Simulation summary

With linear response in PBEsol, we obtain for strontium iridium germanide (SrIrGe₃) (space group I4mm, No. 107) an electron-phonon coupling λ of 0.38.
With strained cells' stresses (r2SCAN+rVV10), we obtain for MgNH (space group P4/nmm) (temperature: 300, carriers: electrons, doping: 19) a longitudinal modulus, as AMSET was given it of 72 GPa.
With r2SCAN, we obtain for potassium arsenide (KAs₈) (space group P-3m1, No. 164) a formation energy of -0.06 eV/atom.
With r2SCAN, we obtain for beryllium boride (BeB₂) (space group Cmcm, No. 63) a volume of 7.7 Å³/atom.
Calculations on LiAlSn2Sb4 (space group I-4) with r2SCAN+rVV10 with independent particles and HSE06's gap yield an electronic permittivity by independent particles of 12.68, a spread of the onset of absorption between polarisations of 0.03 eV and an absorption coefficient at 589 nm of 35.58 per μm.
Calculations on M-YNbO₄ with HSE06 yield a calculated least direct gap of 5.44 eV, a density of 5.56 g/cm³ and an energy above competing phases of -98 meV/atom. Measurements on it find a band gap of 4.1 eV and a density of 5.57 g/cm³ (β-fergusonite, calculated from cell).
With PBEsol, we obtain for lithium palladium platinum hydride (Li₂Pd₃PtH₂) (space group P4/mmm, No. 123) a formation energy of -0.34 eV/atom.
Calculations on YHSe (space group P-6m2) with r2SCAN+rVV10 yield a formation energy of -1.69 eV/atom.
With Boltzmann equation in r2SCAN, we obtain for SmPO₄ (space group P6₂22, No. 180) a share of the lattice thermal conductivity that is tunnelling between modes at 300 K by the Boltzmann equation in r2SCAN of 6 %, a mean lattice thermal conductivity in r2SCAN at 300 K of 4.2 W/(m K), a ratio of the best direction's lattice thermal conductivity to the worst's at 300 K by the Boltzmann equation in r2SCAN of 1.79, a lattice thermal conductivity in its worst direction at 300 K by the Boltzmann equation in r2SCAN of 3.32 W/(m K) and a mean width of the phonons, as a share of their frequency, in r2SCAN at 300 K of 1.7 %. Experiment gives SmPO4 (P21/c) a thermal conductivity of 3.9 W/(m K) (polycrystal, 323 K).
Calculations on PbBi₁₂O₂₀ sillenite with r2SCAN yield a calculated band gap of 2.24 eV.
Calculations on cesium rubidium aluminum fluoride (CsRb₂AlF₆) (space group F-43m, No. 216) with r2SCAN yield a formation energy of -3.42 eV/atom.
With r2SCAN+rVV10, we obtain for protactinium aluminum antimonide (Pa₅AlSb₃) (space group P6₃/mcm, No. 193) a largest atomic moment of 0.37 μB, a magnetisation of 0.06 T, a size of the spin polarisation at Fermi level of 18 % and a lead of parallel spins over the best other order of 4.6 meV per magnetic atom.
Calculations on MgGeF6 (space group R-3) with r2SCAN yield an electronic permittivity of 2.00, a lowest optical vibration at Γ of 119 cm⁻¹ and a highest vibration at Γ, with the longitudinal shift of 715 cm⁻¹.
Calculations on lithium gold aluminum germanide (LiAu₃Al₄Ge) (space group Imm2, No. 44) (wavelength: 633, thickness: 10) with PBEsol yield a least plasma energy over polarisations of 5.57 eV, a ratio of the second-greatest to the greatest of the three principal plasma energies of 0.95, a reflectance at 633 nm of 67 %, a plasmonic quality −ε1/ε2 at 633 nm of 0.92, a lightness L* of 81 and a redness a* of 6.
Calculations on GaGeSe (space group R-3m, No. 166) with optB86b-vdW yield a magnetic moment of 0.00 μB/atom.
Calculations on the Ag-Zn compound AgZn (space group P4/mmm, No. 123) with r2SCAN yield a magnetic moment of 0.00 μB/atom.
With r2SCAN, we obtain for MgP (space group Fm-3m) a magnetic moment of 0.00 μB/atom.
With r2SCAN+rVV10, we obtain for indium selenide (In₂Se₃) (space group R3m, No. 160) a calculated band gap of 0.97 eV. In experiments on it, the band gap is 1.4 eV (alpha, layered rhombohedral (3R), photoluminescence).
With Boltzmann equation in r2SCAN, with Be's mass set to 65.4, we obtain for Cu₂BeSiS₄ (space group I-42m, No. 121) (temperature: 300, mass of: Be, mass: 65.4) a share of the lattice thermal conductivity that is tunnelling between modes at 300 K by the Boltzmann equation in r2SCAN, with one element's mass changed of 1 %, a share of the heat-carrying phonons' scattering that is by four-phonon collisions at 300 K by the Boltzmann equation in r2SCAN, with one element's mass changed of 12 % and a free path beyond which half of the heat is carried at 300 K by the Boltzmann equation in r2SCAN, with one element's mass changed of 192.5 nm.
With r2SCAN, we obtain for calcium platinum silicide (Ca₂Pt₂Si) (space group Fdd2, No. 43) a width of the hyperbolic range of photon energy of 0.00 eV, a chroma C* of 5, a lightness L* of 77, a redness a* of 1, a yellowness b* of 5 and a least plasma energy over polarisations of 1.61 eV.
Calculations on the La-Ru compound La₅Ru₂ (space group C2/c, No. 15) with r2SCAN, from the Fermi surface yield a mean plasma frequency of 1.91 eV.
Calculations on cesium indium fluoride (CsInF₂) (space group C2/c, No. 15) with HSE06 yield a calculated least direct gap of 3.46 eV.
Calculations on BaTeO₃ (space group P-1, No. 2) with r2SCAN yield a volume of 19.0 Å³/atom. Measurements on BaTeO3 (P21/m) find a volume of 18.76 Å³/atom (diffraction).
Calculations on Ba2ScPaO6 (space group I4/m) with DD-r2SCANH with spin-orbit coupling yield a calculated band gap of 5.97 eV.
Calculations on AlSiTe3 (space group P-31m) (carriers: electrons) with a calculation of masses (PBEsol's bands fitted to HSE06's, with spin-orbit coupling) yield a least vertical distance from the electrons' band to the next, near its edge, in HSE06 of 0.07 eV.
Calculations on CaBeSi (space group P63/mmc) with r2SCAN+rVV10 yield a formation energy of -0.41 eV/atom.
With r2SCAN, we obtain for thorium ruthenium silicide (ThRuSi₃) (space group I4mm, No. 107) a mean linear thermal expansion at 300 K in the full quasi-harmonic approximation by r2SCAN of 8.4 10⁻⁶/K and a share of the other modes' expansion at 300 K that stiffening modes cancel, by r2SCAN of 0.0 %.
With r2SCAN, averaged at 300 K, we obtain for SnNCl (space group Pmmn) a mean hole mass of 1.07 mₑ.
Calculations on Cs3H(SH)2 (space group P4/mmm) with r2SCAN+rVV10 yield a density of 3.66 g/cm³, an energy above competing phases of 71 meV/atom and a cohesive energy of 2.71 eV/atom.
Calculations on cesium mercury selenide (Cs₆HgSe₄) (space group P6₃mc, No. 186) with r2SCAN+rVV10 yield a static dielectric constant of 8.2.
With r2SCAN, for the best-conducting or the mean polarisation, we obtain for YScCo₄Ge₂Si₂ (space group P4/mmm, No. 123) (remark: above a zero of ε1 at 1.76 eV that is too damped to count) an energy of the lowest plasmon for the best-conducting or the mean polarisation of 18.78 eV.
With r2SCAN, we obtain for rubidium gold oxide (RbAuO₂) (space group Cmcm, No. 63) an electron mass in the lightest direction of 0.62 mₑ, an electron mass in the heaviest direction of 4.06 mₑ, a density-of-states mass of the electrons of 2.82 mₑ, an electrons' distance to the next band at their edge of 0.08 eV, an electrons' least distance to the next band, among the states near their edge of 0.00 eV and a hole mass in the lightest direction of 0.93 mₑ.